## In4NiCoCa2 (Amm2), on the lattice of Ca2NiAuIn4
PBEsol results
lowest optical-branch frequency at the BZ center (negative for an imaginary mode): 71.46 cm^-1

## AlScBa2O5 (Imma)
LDA results
remark: doubtful: it includes the strain energy of another functional's geometry
formation enthalpy: -3.49 eV atom⁻¹

## alpha-WP2
r2SCAN results
average volume per atom: 14.7 A^3/atom
measured: volume = 14.60 Å³/atom (diffraction)

## Ga2InYN4 (P3m1)
PBEsol results
remark: doubtful
mean high-frequency relative permittivity: 7.276
isotropic average of the lattice thermal conductivity tensor at room temperature: 28.76 W m-1 K-1
300 K lattice thermal conductivity (LTC) transverse to the c axis: 35.51 W m-1 K-1
lattice thermal conductivity in the c direction at room temperature: 15.26 W m-1 K-1
isotropic average of the lattice thermal conductivity tensor at room temperature in the absence of isotopic disorder: 29.44 W m-1 K-1
orientationally averaged refractive index in the long-wavelength limit: 2.697

## RuTi4 (I4/m)
PBEsol results
formation enthalpy: -0.32 eV atom⁻¹

## BiAgSr (I41md)
r2SCAN results
average volume per atom: 31.5 A^3/atom
measured: BiAgSr (P63/mmc): volume = 29.10 Å³/atom (diffraction)

## Bi4Zr4Zn3Mg (I4mm)
r2SCAN results
theoretical band-gap energy: 0.00 eV

## Cu2AgI4 (I-4)
GFN1-xTB (tight binding) results
average volume per atom: 32.8 A^3/atom

## ScTe (P63/mmc), +1.6% biaxial strain in the (0001) plane, other dimensions held
PET-OMat-S (machine-learned potential) results
lowest optical-branch frequency at the BZ center (negative for an imaginary mode): 68.57 cm^-1

## Ge3Sn6C (R3m)
PET-OMAD-S (machine-learned potential) results
isotropic shear modulus μ (Hill approximation): 21.15 GPa
E_VRH: 56.03 GPa
elastic stiffness c11: 80.15 GPa
elastic stiffness c12: 36.78 GPa
elastic stiffness c13: 36.42 GPa
elastic stiffness c33: 102.3 GPa

## ordered Sn0.75Ge0.25O2 (Immm)
r2SCAN results
theoretical density: 6.767 g/cc
mean nearest-neighbor separation: 1.962 Å
unit cell dimension a: 6.238 Å
lattice parameter b: 6.609 Å
c lattice constant: 6.627 Å
mean nearest-neighbour (NN) distance of germanium for a coordination number of 6: 1.928 Å

## PtTi2Si2 (P4/mbm)
MS-B86bl results
formation enthalpy: -0.91 eV atom⁻¹

## PdPt4W (Pmmm)
PBEsol results
average volume per atom: 14.9 A^3/atom

## BaS3 (P-421m)
vdW-DF-C09 results
theoretical direct band gap: 1.328 eV
measured: BaS3 (P-421m): optical gap = 2.6 eV (give or take 0.1, at room temperature, from a Tauc plot of transmittance, on a polycrystalline film)

## ordered SrBr0.75Cl1.25 (Pm)
LDA results
hole effective mass (harmonic mean over directions): 1.323 m0
E_mix (ref. SrBr2 and SrCl2, both Pnma): 11.43 meV per atom

## AlInSbBi (Pmm2), -1.6% biaxial strain in the (010) plane
PBEsol results
average volume per atom: 32.6 A^3/atom

## SrSi2-type BaSi2, +1.5% uniaxial strain along [001]
GW (G₀W₀@r2SCAN) results
remark: doubtful
theoretical band-gap energy: 0.30 eV
measured: unstrained BaSi2 (phase not stated): band gap = 1.3 eV (indirect, approximate)

## TeSe2 (C2)
optB88-vdW results
average volume per atom: 28.5 A^3/atom

## LuLaCsF7 (Amm2)
LDA results
remark: doubtful: it includes the strain energy of another functional's geometry
formation enthalpy: -4.01 eV atom⁻¹

## Cu2BiLaO2Te2 (P4mm)
PBEsol results
formation enthalpy: -1.23 eV atom⁻¹

## LuWN3 (R3c)
PBEsol results
formation enthalpy: -1.05 eV atom⁻¹

## L12 YPd3 (Pm-3m)
TM results
formation enthalpy: -0.80 eV atom⁻¹
measured: formation enthalpy = -316 kJ/mol, or -0.8188 eV/atom (direct synthesis calorimetry)

## CrGe (P213), +1% biaxial strain in the (001) plane
rev-vdW-DF2+SOC results
magnetization M: 0.49 μ_B/atom

## InHgAt4 (I-4)
PET-MAD-S 1.6 (machine-learned potential) results
remark: doubtful: it relaxed to a cell whose proportions differ from the given one's by over 8%
bulk modulus K: 10 GPa

## L10 CuAu
PET-OMAD-S (machine-learned potential) results
remark: without LO-TO splitting
highest optical phonon frequency at Γ: 198 cm^-1

## ZnAgPt2 (Pmmm)
SCAN results
formation enthalpy: -0.27 eV atom⁻¹

## Mg2KCsP2 (P4mm)
LDA results
average volume per atom: 25.5 A^3/atom

## Sc4AsSe3 (Cmmm), +2% biaxial strain in the (001) plane
PBEsol results
average volume per atom: 20.2 A^3/atom

## ZrIn2Cl6 (P-3m1)
HSE06+BSE results
lowest direct exciton binding energy: 0.760 eV
real part of the complex refractive index at 589 nm with excitonic effects: 2.348

## SnZn2SiSbP3 (P1)
PET-MAD-S 1.6 (machine-learned potential) results
formation enthalpy: -0.23 eV atom⁻¹

## CuAlTe2 (Pm), at 1 GPa
r2SCAN+D3(BJ)-ATM+SOC results
theoretical band-gap energy: 0.79 eV
measured: CuAlTe2 (I-42d) at ambient pressure: band gap = 2.06 eV

## Al3Co2Ir (Cmmm)
r2SCAN results
theoretical density: 8.959 g/cc
mean nearest-neighbor separation: 2.458 Å
unit cell dimension a: 4.084 Å
lattice parameter b: 12.20 Å
c lattice constant: 2.909 Å
⟨d_NN⟩ (Co site, 8-fold coordination): 2.489 Å